DFT results

Task: estimate the revPBE result for a (001)-oriented surface of MnP-type nickel monosilicide (No. 62) (5.5 Å film).
Answer: density of states within about 0.2 eV of the Fermi energy 0.578 states/eV per atom

Task: estimate the GGA-PBE result for a (11-20)-oriented surface of trigonal TiW3Al2C2 (No. 156) (7.5 Å film).
Answer: density of states within about 0.2 eV of the Fermi energy 0.603 states/eV per atom

Measurements on FeB (Pnma) find an ordered moment of 1.1 μB (for Fe, 4 K, magnetisation).
Task: estimate the r²SCAN result for orthorhombic iron monoboride (FeB) (No. 63).
Answer: density of states within about 0.2 eV of the Fermi energy 0.497 states/eV per atom, avg. Fermi velocity v_F 3.811 10⁵ m/s, spin polarization around the Fermi energy -48.43 % and maximum atom-resolved spin moment 1.978 μB

Q: What does r²SCAN give for rhombohedral Mo3CP2 (No. 155)?
A: The density of states within about 0.2 eV of the Fermi energy is 0.433 states/eV per atom.

Task: estimate the r²SCAN result for a (110)-oriented surface of monoclinic cobalt monogermanide (3.6 Å film).
Answer: density of states within about 0.2 eV of the Fermi energy 0.866 states/eV per atom

Q: What does GGA-PBEsol give for a (111) film of Ag3In (about 10 Å thick, with Sn for the outermost In) (remark: doubtful)?
A: The density of states within about 0.2 eV of the Fermi energy is 0.441 states/eV per atom.

Task: estimate the GGA-PBEsol result for the (101) surface of ThCr2Si2-type BaRh2As2 (I4/mmm) (3.8 Å film).
Answer: density of states within about 0.2 eV of the Fermi energy 1.172 states/eV per atom

Q: What does AM05 give for a (010)-oriented surface of monoclinic CoFe (No. 11) (11.8 Å film)?
A: The density of states within about 0.2 eV of the Fermi energy is 0.998 states/eV per atom, the spin polarization around the Fermi energy is -67.45 % and the maximum atom-resolved spin moment is 2.773 μB.

Task: estimate the GGA-PBEsol result for RuRh (C2/m).
Answer: density of states within about 0.2 eV of the Fermi energy 1.109 states/eV per atom and avg. Fermi velocity v_F 4.220 10⁵ m/s

Task: estimate the PBE+D3 result for a sheet of tetragonal Sr2CuO2I2 (No. 139) (1 layer) (remark: doubtful).
Answer: density of states within about 0.2 eV of the Fermi energy 0.141 states/eV per atom

Task: estimate the SCAN result for a (110)-oriented surface of niobium (Nb) (9.2 Å film).
Answer: density of states within about 0.2 eV of the Fermi energy 1.159 states/eV per atom

Q: What does LDA give for a (111)-oriented surface of cubic lithium antimonide (Li3Sb) (No. 221) (7.1 Å film)?
A: The density of states within about 0.2 eV of the Fermi energy is 0.455 states/eV per atom.

Task: estimate the GGA-PBEsol result for the (001) surface of Zr2AlN3 (I4/mmm) (6.7 Å film).
Answer: density of states within about 0.2 eV of the Fermi energy 0.346 states/eV per atom

Task: estimate the GGA-PBE result for a (010)-oriented surface of orthorhombic HfWO4 (No. 65) (3.5 Å film).
Answer: density of states within about 0.2 eV of the Fermi energy 0.515 states/eV per atom

Q: What does GGA-PBE give for the (11-20) surface of HfZrCN (R3m) (4.9 Å film)?
A: The density of states within about 0.2 eV of the Fermi energy is 0.414 states/eV per atom.

Task: estimate the GGA-PBEsol result for the (11-20) surface of PtAu (P-6m2) (9.7 Å film) (remark: doubtful).
Answer: density of states within about 0.2 eV of the Fermi energy 0.669 states/eV per atom

Task: estimate the GGA-PBE result for a (110) film of lanthanum dicarbide (LaC2) (about 14 Å thick, with Ce for the outermost La).
Answer: density of states within about 0.2 eV of the Fermi energy 1.112 states/eV per atom, spin polarization around the Fermi energy 64.03 % and maximum atom-resolved spin moment 0.802 μB

Q: What does GGA-PBEsol give for a (110)-oriented surface of titanium nitride (TiN) (6.0 Å film)?
A: The density of states within about 0.2 eV of the Fermi energy is 0.521 states/eV per atom.

When Co (P63/mmc) is measured, the ordered moment is 1.71 μB (powder, for Co).
Q: What does LDA (VWN) give for alpha-cobalt?
A: The density of states within about 0.2 eV of the Fermi energy is 0.914 states/eV per atom, the spin polarization around the Fermi energy is -63.10 % and the maximum atom-resolved spin moment is 1.645 μB.

Q: What does r²SCAN give for the (110) surface of rock-salt LaSe (Fm-3m) (6.4 Å film)?
A: The density of states within about 0.2 eV of the Fermi energy is 0.546 states/eV per atom.

Task: estimate the GGA-PBE result for a (110) film of niobium monoxide (NbO) (about 8 Å thick, with Sb for the outermost Nb).
Answer: density of states within about 0.2 eV of the Fermi energy 0.523 states/eV per atom

Task: estimate the r²SCAN result for a sheet of SnMoS2Se2 (Cm) (2 layers) (remark: doubtful: the k-mesh, or the interpolation on it, may be too coarse).
Answer: density of states within about 0.2 eV of the Fermi energy 0.274 states/eV per atom

Task: estimate the LDA result for a sheet of tetragonal CuSnO2 (No. 99) (3 layers) (remark: doubtful).
Answer: density of states within about 0.2 eV of the Fermi energy 0.418 states/eV per atom

Q: What does PW91 give for a (100)-oriented surface of orthorhombic PtNiGeSi (No. 31) (7.0 Å film)?
A: The density of states within about 0.2 eV of the Fermi energy is 0.465 states/eV per atom.

Q: What does PBE+D3(BJ) give for a (10-10)-oriented surface of trigonal Li5Al4 (No. 164) (3.8 Å film)?
A: The density of states within about 0.2 eV of the Fermi energy is 0.441 states/eV per atom.

Task: estimate the vdW-DF-cx result for orthorhombic ordered FeSe0.5Te0.5 (No. 59).
Answer: density of states within about 0.2 eV of the Fermi energy 1.031 states/eV per atom, spin polarization around the Fermi energy -36.35 % and maximum atom-resolved spin moment 1.778 μB

Task: estimate the WC result for a sheet of HfSnSe3Te (Cm) (1 layer).
Answer: density of states within about 0.2 eV of the Fermi energy 0.187 states/eV per atom

Q: What does GGA-PBEsol give for a (10-10)-oriented surface of trigonal AuCuSn2 (No. 164) (7.3 Å film) (remark: doubtful)?
A: The density of states within about 0.2 eV of the Fermi energy is 0.540 states/eV per atom.

Q: What does r²SCAN give for the (001) surface of Pt3Ag2 (C2/m) (9.0 Å film)?
A: The density of states within about 0.2 eV of the Fermi energy is 0.745 states/eV per atom.

Task: estimate the GGA-PBEsol result for MoAlB MAB phase.
Answer: density of states within about 0.2 eV of the Fermi energy 0.232 states/eV per atom

Task: estimate the GGA-PBE result for the (10-10) surface of MnSe (P63/mmc) (13.1 Å film) (remark: not the ground state).
Answer: density of states within about 0.2 eV of the Fermi energy 0.577 states/eV per atom, spin polarization around the Fermi energy 22.33 % and maximum atom-resolved spin moment 4.284 μB

Task: estimate the r²SCAN result for a (111) film of copper (Cu) (about 10 Å thick, with Sb for the outermost Cu).
Answer: density of states within about 0.2 eV of the Fermi energy 0.329 states/eV per atom